At the r²SCAN level, Cu₂Bi₂HfO₄Se₂ (I4/mmm, no. 139) shows a lattice constant a of 3.752 Å, a lattice parameter c of 23.88 Å, a crystal density of 9.341 g/cm³, a mean NN distance of 2.343 Å and a mean nearest-neighbour (NN) distance of selenium for a coordination number of 4 of 2.494 Å. At the r²SCAN level, Cd substituting for Mg in MgMn2Rh3 (P4/mmm) (1 in 4) shows a lattice constant a of 3.040 Å, a lattice parameter c of 9.268 Å, an average distance from the dopant site to its 14 nearest neighbors of 2.884 Å and a change in average atomic volume of 1.084 %. According to r²SCAN, a Ge_As center in B₄P₂AsSb (Cm, no. 8) (site fraction 1/4) has a lattice constant a of 11.20 Å, a cell length b of 3.351 Å, a lattice parameter c of 5.884 Å, an average distance from the dopant site to its 4 nearest neighbors of 2.102 Å and a change in average atomic volume of -0.121 %. At the r²SCAN level, Ta substituting for Mo in Mo3Te4 (R-3) (1 in 12) shows a lattice constant a of 10.46 Å, a lattice parameter c of 11.90 Å, an average distance from the dopant site to its 9 nearest neighbors of 2.827 Å and a change in average atomic volume of -0.025 %. At the GGA-PBEsol level, In₅SnSb₃Te (P1, no. 1) shows a lattice constant a of 6.550 Å, a cell length b of 8.018 Å and a lattice parameter c of 8.022 Å. According to GGA-PBEsol, a Ni_Pd center (site 3 of 5) in MnPd₁₄Au (P4/mmm, no. 123) (site fraction 1/28) has a lattice constant a of 5.483 Å, a lattice parameter c of 7.747 Å, an average distance from the dopant site to its 12 nearest neighbors of 2.710 Å and a change in average atomic volume of -0.716 %. According to GGA-PBEsol, a Mn_Ti center (8-fold site) in Ti₃MoRh₂ (P4/mmm, no. 123) (site fraction 1/12) has a lattice constant a of 3.085 Å, a lattice parameter c of 9.210 Å, an average distance from the dopant site to its 8 nearest neighbors of 2.658 Å and a change in average atomic volume of -0.683 %. At the r²SCAN level, a Zn_Nb center in Ba₂LaNbO₆ (C2/m, no. 12) (site fraction 1/4) shows a lattice constant a of 10.49 Å, a cell length b of 6.077 Å, a lattice parameter c of 6.147 Å, an average distance from the dopant site to its 6 nearest neighbors of 2.029 Å and a change in average atomic volume of -1.230 %. At the HSE level, ZnN2H4Te (P21) shows a lattice constant a of 4.220 Å, a cell length b of 6.985 Å and a lattice parameter c of 7.659 Å. Measurements on ZnN2H4Te (P21) find a = 4.222, b = 6.906, c = 7.303 Å (powder, X-ray diffraction, on the paper's own axes). According to r²SCAN, a Sn_Ge center in Zn₂GeSiN₄ (I4̄, no. 82) (site fraction 1/4) has a lattice constant a of 4.524 Å, a lattice parameter c of 8.625 Å, an average distance from the dopant site to its 4 nearest neighbors of 2.031 Å and a change in average atomic volume of 2.294 %. According to r²SCAN, Ti4C2PSe (P-6m2) has a lattice constant a of 3.227 Å, a lattice parameter c of 11.53 Å, a crystal density of 5.196 g/cm³, a mean NN distance of 2.270 Å and a shortest interatomic distance of 2.163 Å. At the r²SCAN level, Mn substituting for Co (site 2 of 4) in Co4PtNi3 (R3m) (6.25% Mn) shows a lattice constant a of 2.552 Å, a lattice parameter c of 49.16 Å, an average distance from the dopant site to its 12 nearest neighbors of 2.546 Å and a change in average atomic volume of 0.787 %.